- ordered In0.75Ga0.25As in R3m, No. 160: PBE lattice parameter along the a axis 4.304 angstrom, lattice parameter c 42.18 angstrom
- zincblende Si0.5Sn0.5: PBEsol lattice parameter along the a axis 5.995 angstrom, mass density 4.525 g cm⁻³, mean nearest-neighbour distance 2.596 angstrom, minimum interatomic distance excluding H atoms 2.596 angstrom
- ordered Mg0.75Hg0.25O in Cmmm, No. 65: PBE lattice parameter along the a axis 6.365 angstrom, cell parameter along the b axis 8.903 angstrom, lattice parameter c 3.138 angstrom
- AlSb (aluminium antimonide) in I-4m2, No. 119: PBEsol lattice parameter along the a axis 5.426 angstrom, lattice parameter c 3.090 angstrom, mass density 5.429 g cm⁻³, mean nearest-neighbour distance 2.821 angstrom, minimum atomic pair distance r_min 2.821 angstrom [lab value: AlSb (F-43m): density 4.26 g/cm³ (300 K)]
- InS (indium(II) sulfide) in P-6m2, No. 187, ε_biaxial = +3%, strain plane (0001): PBE+D3(BJ) lattice parameter along the a axis 3.987 angstrom, lattice parameter c 15.72 angstrom
- Sr2Si (distrontium silicide) in Pnma, No. 62: PBEsol lattice parameter along the a axis 7.962 angstrom, cell parameter along the b axis 5.087 angstrom, lattice parameter c 9.475 angstrom, mass density 3.519 g cm⁻³, mean nearest-neighbour distance 3.163 angstrom, minimum atomic pair distance r_min 3.131 angstrom [lab value: a = 8.13, b = 5.16, c = 9.54 Å (diffraction, on the paper's own axes)]
- AsNbPTa in Imm2, No. 44: PBE lattice parameter along the a axis 3.375 angstrom, cell parameter along the b axis 3.433 angstrom, lattice parameter c 11.58 angstrom
- CGeSi2 in P-4m2, No. 115: PBE lattice parameter along the a axis 3.457 angstrom, lattice parameter c 5.153 angstrom
- AlGaNP in R3m, No. 160: PBEsol lattice parameter along the a axis 3.501 angstrom, lattice parameter c 17.45 angstrom
- MoN2Ta in P6_3/mmc, No. 194, carbon-for-nitrogen substitution, on 1 of 16 sublattice sites: PBE (remark: doubtful: the cells may differ in a second way, such as a distortion that only some of them made, so their differences needn't come from the stated change) lattice parameter along the a axis 2.915 angstrom, lattice parameter c 11.48 angstrom, average distance from the impurity site to the 6 nearest atoms 2.179 angstrom, per-atom volume change ΔV/V0 0.474 %
- GaAl3O6 in R3, Pb substituting for Ga, 1 in 4: PBEsol lattice parameter along the a axis 4.901 angstrom, lattice parameter c 13.19 angstrom, average distance from the impurity site to the 6 nearest atoms 2.268 angstrom, per-atom volume change ΔV/V0 3.419 %
- ordered Sn0.125Si0.875C in Cm, No. 8, nitrogen-for-carbon substitution (site 3 of 8), on 1 of 16 sublattice sites: r2SCAN lattice parameter along the a axis 21.22 angstrom, cell parameter along the b axis 3.134 angstrom, lattice parameter c 5.438 angstrom, average distance from the impurity site to the 4 nearest atoms 1.950 angstrom, per-atom volume change ΔV/V0 -0.433 %
- ordered Zr0.5Ti0.5Si in Pmc2_1, No. 26: PBE lattice parameter along the a axis 3.728 angstrom, cell parameter along the b axis 5.182 angstrom, lattice parameter c 6.813 angstrom, mass density 4.927 g cm⁻³, mean nearest-neighbour distance 2.549 angstrom, minimum atomic pair distance r_min 2.436 angstrom
- AgBr2Cs in P2_1/m, No. 11, tellurium-for-bromine substitution (4-fold site), on 1 of 16 sublattice sites: PBEsol lattice parameter along the a axis 4.637 angstrom, cell parameter along the b axis 5.733 angstrom, lattice parameter c 10.15 angstrom, average distance from the impurity site to the 4 nearest atoms 2.746 angstrom, per-atom volume change ΔV/V0 0.950 %
- Co (cobalt metal) in Fm-3m, No. 225: r2SCAN lattice parameter along the a axis 3.514 angstrom [lab value: a = 3.561 Å (cubic)]
- D022 vanadium trialuminide: PBE lattice parameter along the a axis 3.768 angstrom, lattice parameter c 8.312 angstrom, mass density 3.712 g cm⁻³, mean nearest-neighbour distance 2.664 angstrom, minimum atomic pair distance r_min 2.664 angstrom [lab value: a = 3.78, c = 8.33 Å (D0_22)]
- Zr2Rh in I4/mcm, Pd substituting for Rh, 1 in 8: r2SCAN lattice parameter along the a axis 6.519 angstrom, lattice parameter c 5.606 angstrom, average distance from the impurity site to the 10 nearest atoms 2.829 angstrom, per-atom volume change ΔV/V0 -0.114 %
- BP (boron monophosphide), germanium-for-boron substitution in a sheet, on 1 of 16 sublattice sites: PBE lattice parameter along the a axis 3.228 angstrom, vertical distance between the top and bottom atoms 1.558 angstrom, average distance from the impurity site to the 3 nearest atoms 2.334 angstrom, relative change in area per atom 0.779 %
- PtSiTi in Pnma, No. 62, arsenic-for-silicon substitution, 25% As substitution: r2SCAN lattice parameter along the a axis 6.386 angstrom, cell parameter along the b axis 3.819 angstrom, lattice parameter c 7.401 angstrom, average distance from the impurity site to the 9 nearest atoms 2.639 angstrom, per-atom volume change ΔV/V0 1.800 %
- TiNb2Mo4 in Cm: PBEsol lattice parameter along the a axis 4.514 angstrom, cell parameter along the b axis 3.168 angstrom, lattice parameter c 15.80 angstrom
- Cd2O7Zn5 in R3m, No. 160: PBE lattice parameter along the a axis 3.343 angstrom, lattice parameter c 58.55 angstrom
- Al2CoNi in Pmm2, No. 25: PBE lattice parameter along the a axis 2.694 angstrom, cell parameter along the b axis 3.660 angstrom, lattice parameter c 5.054 angstrom, mass density 5.718 g cm⁻³, mean nearest-neighbour distance 2.458 angstrom, minimum atomic pair distance r_min 2.450 angstrom
- C3NTi2Zr2 in R3m, No. 160, niobium-for-titanium substitution (next to 6 C), 12.5% Nb substitution: r2SCAN lattice parameter along the a axis 3.201 angstrom, lattice parameter c 31.15 angstrom, average distance from the impurity site to the 6 nearest atoms 2.240 angstrom, per-atom volume change ΔV/V0 0.522 %
- CdGeP2 in R3m, In substituting for Ge, 1 in 7: PBEsol lattice parameter along the a axis 3.999 angstrom, lattice parameter c 19.83 angstrom, average distance from the impurity site to the 4 nearest atoms 2.594 angstrom, per-atom volume change ΔV/V0 0.750 %
- CoGeNiSi in Pmc2_1, No. 26: PBEsol lattice parameter along the a axis 3.238 angstrom, cell parameter along the b axis 5.781 angstrom, lattice parameter c 5.227 angstrom, mass density 7.412 g cm⁻³, mean nearest-neighbour distance 2.279 angstrom, minimum atomic pair distance r_min 2.245 angstrom
- ordered Ge0.625Si0.375 in Cm, No. 8, phosphorus-for-germanium substitution (site 3 of 5), on 1 of 20 sublattice sites: PBE lattice parameter along the a axis 14.79 angstrom, cell parameter along the b axis 3.970 angstrom, lattice parameter c 6.919 angstrom, average distance from the impurity site to the 4 nearest atoms 2.419 angstrom, per-atom volume change ΔV/V0 -0.353 %
- Al6TaTi in Cmmm, No. 65, zirconium-for-titanium substitution, on 1 of 4 sublattice sites: PBEsol lattice parameter along the a axis 5.419 angstrom, cell parameter along the b axis 8.600 angstrom, lattice parameter c 5.420 angstrom, average distance from the impurity site to the 12 nearest atoms 2.857 angstrom, per-atom volume change ΔV/V0 1.248 %
- ordered CdS0.5Se0.5 in P3m1, No. 156, bismuth-for-selenium substitution, on 1 of 9 sublattice sites: PBEsol lattice parameter along the a axis 4.218 angstrom, lattice parameter c 6.975 angstrom, average distance from the impurity site to the 4 nearest atoms 2.801 angstrom, per-atom volume change ΔV/V0 1.427 %
- ScAlN2 in P4/mmm, under +2% of biaxial strain in the (001) plane: PBE lattice parameter along the a axis 3.124 angstrom, lattice parameter c 4.293 angstrom
- CsCuO in Cmcm, No. 63, fluorine-for-oxygen substitution, 12.5% F substitution: PBEsol lattice parameter along the a axis 5.905 angstrom, cell parameter along the b axis 10.39 angstrom, lattice parameter c 4.941 angstrom, average distance from the impurity site to the 2 nearest atoms 2.308 angstrom, per-atom volume change ΔV/V0 0.220 %
- PtSSe3Sn in P3m1, No. 156: PBE+D3(BJ) lattice parameter along the a axis 3.770 angstrom, lattice parameter c 10.67 angstrom
- Ba2Mn3As2O2 in I-4m2, Ge substituting for As, 1 in 8: PBEsol lattice parameter along the a axis 4.056 angstrom, lattice parameter c 19.78 angstrom, average distance from the impurity site to the 4 nearest atoms 2.471 angstrom, per-atom volume change ΔV/V0 0.019 %